* KNa2P (Pmmn): r2SCAN energy of formation -0.41 eV per atom
* Y2Pt3PdSi2 (P3m1): PBEsol energy of formation -1.06 eV per atom
* Pt3IrSi2 (P-4m2): AM05 energy of formation -0.77 eV per atom
* Sc4Bi3SbSe4 (I4mm): PBEsol energy of formation -1.09 eV per atom
* YPt2Zn (I4/mmm): PET-OMAD-S (machine-learned potential) energy of formation -0.85 eV per atom
* Pb3SiGe4 (Amm2): r2SCAN energy of formation 0.26 eV per atom
* Ag2AuCu2 (Cm): PET-OMAD-S (machine-learned potential) energy of formation 0.03 eV per atom
* Sr2HfZrO6 (Cm): SCAN+rVV10 energy of formation -3.63 eV per atom
* Pt4Pb (I4/m): HSE06 energy of formation -0.09 eV per atom
* Ba3In2As2P2 (C2): r2SCAN+D4 energy of formation -1.04 eV per atom
* Cd2ZnS3 (Cmc21): LDA (remark: doubtful: it includes the strain energy of another functional's geometry) energy of formation -0.72 eV per atom
* LaZn4 (I4/mmm): PET-OMat-S (machine-learned potential) energy of formation -0.30 eV per atom [experimental value: LaZn4 (Cmcm): formation enthalpy -162 kJ/mol, or -0.3358 eV/atom (powder, 298 K, solution calorimetry in liquid tin)]
* ReB3 (rhenium triboride) (R-3m): r2SCAN energy of formation -0.12 eV per atom
* Hf3VP4 (P3m1): PBEsol energy of formation -1.19 eV per atom
* Zn3Si2GeP6 (C2): HSE06 energy of formation -0.31 eV per atom
* CuAg2Sn (I4/mmm): PBEsol energy of formation 0.04 eV per atom